Computed values

Formula & Symmetry & Case & lab value & Method & Remark & Average volume per atom [Å³/atom] \\
\hline
Al$_{6}$MoO$_{12}$ & #148 & - & - & HSE & - & 9 \\
Pb$_{4}$SnS$_{3}$Se$_{2}$ & #139 & under an applied pressure of 4 GPa & - & r²SCAN & - & 26 \\
Hf$_{2}$NbGa & #63 & - & - & r2SCAN+SOC & - & 19 \\
ScOBr & Pmmn & - & volume 20.36 Å³/atom (293 K, diffraction) & r2SCAN+D3(BJ) & - & 20 \\
SiGe7 & Cm & - & - & GGA-PBEsol & - & 23 \\
NaCl-type cadmium monosulfide & - & under an applied pressure of 2.5 GPa & CdS (F-43m) at ambient pressure: volume 24.81 Å³/atom (diffraction) & SevenNet-0 (machine-learned potential) & - & 20 \\
CaAuSb & #186 & - & CaAuSb (P63/mmc): volume 23.85 Å³/atom (diffraction) & r2SCAN-L & - & 25 \\
Co$_{3}$Pt$_{4}$Cu & #123 & - & - & GGA-PBEsol & - & 13 \\
SbNbO$_{4}$ & #36 & - & SbNbO4 (Pna21): volume 13.47 Å³/atom (diffraction) & r²SCAN & - & 14 \\
Li$_{2}$TlAsS$_{4}$ & #121 & (100) biaxial strain, ε = +0.5% & - & HSE & - & 23 \\
gold & - & (111) biaxial strain, ε = -0.75% & unstrained Au (Fm-3m): volume 16.88 Å³/atom (293 K, diffraction) & GGA-PBEsol & - & 17 \\
Co$_{2}$CuPtPd$_{2}$Si$_{6}$ & #6 & - & - & r²SCAN & doubtful: the cells may differ in a second way, such as a distortion that only some of them made, so their differences needn't come from the stated change & 14 \\
Cs2CdPH & P21/m & - & - & r²SCAN & - & 33 \\
Mg4Zn3O7 & R3m & -1.5% biaxial strain in the (11-20) plane & - & r²SCAN & - & 9 \\
TmFe2Al6Ge3 & P6/mmm & - & - & GGA-PBE & - & 17 \\
PdNiSi & #129 & - & - & PET-OMat-S (machine-learned potential) & - & 13 \\
C6H7N3OS & P21/c & - & volume 10.95 Å³/atom (293 K, diffraction) & HSE06+D3 & - & 11 \\
Ba$_{2}$RhPdSn$_{4}$ & #38 & under an applied pressure of 1.5 GPa & - & r²SCAN & - & 27 \\
LuFeZn4 & F-43m & - & - & PET-OMat-S (machine-learned potential) & - & 15 \\
Sc$_{4}$Pt$_{3}$Zn & #123 & (001) biaxial strain, ε = +0.8% & - & SG4 & - & 18 \\
CrRu$_{2}$MgZn & #59 & (100) biaxial strain, ε = +0.75% & - & GGA-PBEsol & - & 14 \\
Al$_{7}$Mn$_{3}$ & #156 & - & - & PET-OMat-S (machine-learned potential) & - & 15 \\
Mn$_{3}$Co$_{5}$Pd$_{2}$ & #156 & - & - & PET-OMat-S (machine-learned potential) & - & 12 \\
CdHgZn$_{2}$S$_{4}$ & #42 & - & - & PET-OMat-S (machine-learned potential) & - & 23 \\